According to PBEsol, tungsten aluminum sulfide (WAlS4) (space group Cmmm) has a lowest optical phonon at the zone centre (negative if imaginary) of -137.2 cm⁻¹.
According to PBEsol, Co3Cu5 (space group Pmm2) has a density of states within about 0.2 eV of the Fermi level of 0.703 states/eV per atom, a spin polarisation near the Fermi level of -48.52 % and a largest spin moment on one atom of 1.651 μB.
At the r2SCAN level, NiGeO3 (space group R32) shows an elastic constant C44 of 106.8 GPa, a largest spin moment on one atom of 1.666 μB, a Poisson's ratio (Hill average) of 0.289, a longitudinal speed of sound in a polycrystal of 7.726 km/s, a transverse speed of sound in a polycrystal of 4.207 km/s and an elastic Debye temperature of 659.7 K.
At the r2SCAN level, Cs3K3P2 (space group R-3m) shows a density of 2.436 g/cm³, a mean distance to the nearest neighbour of 3.379 Å, a lattice constant a of 7.094 Å, a lattice constant c of 27.12 Å and a mean distance from the P site to its 4 nearest neighbours of 3.237 Å.
At the LDA level, BaPbIrGe2 (space group I4mm) shows a volume of 23 Å³ per atom.
As measured, unstrained MnPd2In (Fm-3m) has an ordered moment of 4.3 μB (for Mn, by neutron diffraction). According to SCAN+rVV10, L21 MnPd2In ((001) in-plane biaxial strain of +2%) has a density of states within about 0.2 eV of the Fermi level of 0.430 states/eV per atom, a mean Fermi velocity of 7.922 10⁵ m/s, a spin polarisation near the Fermi level of -20.05 % and a largest spin moment on one atom of 4.156 μB.
At the r2SCAN level, intermetallic Co3NiAl2 (space group Cm) (+1.6% biaxial (100) strain at constant perpendicular cell length) shows a density of states within about 0.2 eV of the Fermi level of 0.598 states/eV per atom, a spin polarisation near the Fermi level of -41.70 %, a largest spin moment on one atom of 1.681 μB, an energy relative to the unstrained cell of 5.374 meV/atom and a mean in-plane stress, positive in tension of 4.621 GPa.
At the SOGGA level, intermetallic Mo4Mn5CrFe2 (space group C2/m) shows a formation energy of -0.1 eV per atom.
According to MACE-MPA-0 (machine-learned potential), Hg3Zn3SSe5 (space group P3m1) (+2.4% biaxial strain in the (0001) plane) has an energy relative to the unstrained cell of 7.954 meV/atom and a mean in-plane stress, positive in tension of 1.946 GPa.
When GeO2 (amorphous, glass) is measured, the Young's modulus is 43.3 GPa. When GeO2 (tetragonal, P42/mnm) is measured, the shear modulus is 150 GPa (isotropic average). At the Hartree-Fock level, beta-cristobalite-type GeO2 (space group I-42d) shows a shear modulus (Hill average) of 25.70 GPa, a Young's modulus (Hill average) of 60.29 GPa, an elastic constant C11 of 80.25 GPa, an elastic constant C12 of -18.58 GPa and an elastic constant C13 of 22.77 GPa.
Experimentally, NiCl2 (R-3m) has a volume of 20.31 Å³/atom (diffraction). At the optPBE-vdW level, nickel chloride (NiCl2) (space group P21/c) shows a volume of 21 Å³ per atom.
In experiments on CaIn2S4 (Fd-3m), the volume is 22.33 Å³/atom (diffraction). At the MS2 level, calcium indium sulfide (CaIn2S4) (space group I422) shows a volume of 24 Å³ per atom.
At the PBEsol level, NpNi2Sn2 (space group I4/mmm) shows a net magnetic moment of 0.0 μB per atom.
According to PET-OMat-S (machine-learned potential), intermetallic Co2Ir3NiAl6 (space group Pm) has a volume of 13 Å³ per atom.
According to PET-OMat-S (machine-learned potential), intermetallic Sc2Co3Al (space group P63/mmc) has a volume of 14 Å³ per atom.
According to r2SCAN, ZrCo7 (space group P-6m2) (remark: without LO-TO splitting) has a highest zone-center phonon frequency of 282 cm⁻¹.
According to PET-OMat-S (machine-learned potential), molybdenum cobalt silicide (MoCoSi) (space group P4/nmm) has a formation energy of -0.4 eV per atom.
At the r2SCAN level, scandium titanium vanadium oxide (ScTi2VO6) (space group R3) (R3 site ordering, fraction of unlike pairs = 25%) shows a net magnetic moment of 0.4 μB per atom.
According to r2SCAN, intermetallic SrIr3Al2 (space group P6/mmm) has a formation energy of -0.7 eV per atom.
According to LDA, Ir3CuZn4 (space group Fmmm) has a density of states within about 0.4 eV of the Fermi level of 0.422 states/eV per atom.
At the PBEsol+DMFT level, CrCoCuIn (space group P4/nmm) shows a largest lasting moment of a d shell in the paramagnet of 3.542 μB and a largest instantaneous moment of a d shell of 3.785 μB.
According to r2SCAN, manganese iron cobalt germanide (MnFe5CoGe) (space group P2/m) has a lattice constant a of 7.044 Å, a lattice constant b of 4.047 Å, a lattice constant c of 7.089 Å, a density of 8.127 g/cm³, a mean distance to the nearest neighbour of 2.451 Å and a β of the conventional cell of 109.7 °.
According to PBEsol, CsGeF3 (space group R3c) (remark: without LO-TO splitting) has a highest zone-center phonon frequency of 525 cm⁻¹.
At the SevenNet-0 (machine-learned potential) level, MnPt4Co5 (space group P4/m) shows a volume of 13 Å³ per atom.
At the PBEsol level, francium nickel hydride (Fr2NiH4) (space group I4/mmm) (under 4.5 GPa) shows a median energy of the optical transitions of 6.535 eV.
According to PET-OMAD-S (machine-learned potential), ordered Cd0.6Zn0.4Te (space group Cm) has a volume of 32 Å³ per atom.
According to PBEsol, intermetallic Mg4Sc6HfZr (space group I4/mmm) ((001) in-plane biaxial strain of -2%) has a calculated band gap of 0.0 eV.
According to PET-OMat-S (machine-learned potential), cobalt gallium oxide (CoGa2O6) (space group Pnnm) has a shear modulus (Hill average) of 48.68 GPa, a Young's modulus (Hill average) of 127.5 GPa, a Poisson's ratio (Hill average) of 0.309, a longitudinal speed of sound in a polycrystal of 5.858 km/s, a transverse speed of sound in a polycrystal of 3.078 km/s and an elastic Debye temperature of 466.9 K.
At the r2SCAN level, TaSiC2 (space group P-4m2) (same cell size and shape as TiSiC2) shows a lowest optical phonon at the zone centre (negative if imaginary) of 193.1 cm⁻¹.
According to LDA, HgCoC4N4Se4 (space group I-4) (+1.6% biaxial strain in the (001) plane, other dimensions held) has a net magnetic moment of 0.2 μB per atom.
At the HSE06 level, indium gallium tantalum oxide (In3GaTa4O16) (space group C2) shows a formation energy of -2.5 eV per atom.
At the GW (G0W0 from r²SCAN) level, ordered Mg0.8Zn0.2S (space group R3m) (uniaxially strained by +1.5% along [11-20]) shows a calculated band gap of 4.4 eV.